Within r²SCAN, Zn2Be3Si5N10 [P1] is found to have a formation energy from the elements of -1.2 eV per atom.
Within r²SCAN, FeCrO4(OH) [No. 2] is found to have a formation energy from the elements of -1.6 eV per atom.
Within r²SCAN+rVV10, BaFe2Te3 [No. 6] is found to have a formation energy from the elements of -0.7 eV per atom.
Li2Ta2CN2 [No. 166] was studied in r²SCAN, where its formation energy from the elements equals -1.0 eV per atom.
Within r²SCAN, cubic caesium antimonide is found to have a formation energy from the elements of -0.5 eV per atom.
Within r²SCAN, Ce2Ru2In [No. 127] (treated as non-magnetic) is found to have a formation energy from the elements of -0.4 eV per atom.
Na2YTl [Fm-3m] was studied in r²SCAN, where its formation energy from the elements equals 0.1 eV per atom.
In the lab, KTcO4 (I41/a) shows a formation enthalpy of -1022 kJ/mol (assessed cycle from measured solution and combustion enthalpies). scheelite-type potassium pertechnetate [No. 88] (treated as non-magnetic) was studied in r²SCAN, where its formation energy from the elements equals -1.9 eV per atom.
Within r²SCAN, Cs2Pt2B [I4/mmm] is found to have a formation energy from the elements of 0.2 eV per atom.
La2Ni2Zn15 [No. 166] was studied in r²SCAN, where its formation energy from the elements equals -0.3 eV per atom.
Experimentally, TiH2 (I4/mmm) has a formation enthalpy of -144 kJ/mol, or -0.499 eV per atom (the most negative of five values that differ by 15%). Within GGA-PBE, epsilon-titanium dihydride [No. 139] is found to have a formation energy from the elements of -0.5 eV per atom.
CoPa2O6 [No. 60] was studied in r²SCAN+U, where its formation energy from the elements equals -3.4 eV per atom.
UBN [Cmcm] was studied in r²SCAN, where its formation energy from the elements equals -1.2 eV per atom.
Within r²SCAN+U, CoWO4·H2O [No. 12] is found to have a formation energy from the elements of -1.6 eV per atom.
Within r²SCANh, Cs4Hf5O12 [No. 164] is found to have a formation energy from the elements of -3.1 eV per atom.
Y2Ta3Si2B2 [No. 14] was studied in GGA-PBE, where its formation energy from the elements equals -0.5 eV per atom.
η-Ti3N2 was studied in r²SCAN, where its formation energy from the elements equals -1.7 eV per atom.
In experiments on AgF2 (Pbca), the formation enthalpy is -360 kJ/mol (298 K). AgF2 (silver difluoride) [No. 119] was studied in r²SCAN, where its formation energy from the elements equals -1.2 eV per atom.
Within r²SCAN, Ra2MgTeO6 [No. 166] is found to have a formation energy from the elements of -2.4 eV per atom.
Within r²SCAN+rVV10, CsSiBr3 [No. 31] is found to have a formation energy from the elements of -1.1 eV per atom.
Within GGA-PBE, TiNbC2 [No. 166] is found to have a formation energy from the elements of -0.7 eV per atom.
Ba2Eu2Sb2O [No. 139] was studied in GGA-PBE, where its formation energy from the elements equals -1.6 eV per atom.
Within r²SCAN, RbAu (rubidium auride) [No. 137] is found to have a formation energy from the elements of -0.3 eV per atom.
KAcSiS4 [No. 40] was studied in HSEsol, where its formation energy from the elements equals -1.6 eV per atom.
Hf2TiB6 [No. 191] was studied in r²SCAN, where its formation energy from the elements equals -1.1 eV per atom.
Within r²SCAN+rVV10, MgIn2Se4 (magnesium indium selenide) [No. 166] is found to have a formation energy from the elements of -0.9 eV per atom.
NiAsS (nickel sulfarsenide) [No. 198] was studied in GGA-PBE, where its formation energy from the elements equals -0.3 eV per atom.
Within r²SCAN, Ta2Re2Ga [No. 166] is found to have a formation energy from the elements of -0.2 eV per atom.
Within r²SCAN+rVV10, CuMnSe2 [I-42d] is found to have a formation energy from the elements of -0.5 eV per atom.
Within GGA-PBE, TlLu2SCl5 [P-1] is found to have a formation energy from the elements of -2.0 eV per atom.
Ce4Co3Ir7B4 [No. 166] was studied in r²SCAN, where its formation energy from the elements equals -0.7 eV per atom.
Within GGA-PBE, LiCo2 [No. 227] is found to have a formation energy from the elements of 0.2 eV per atom.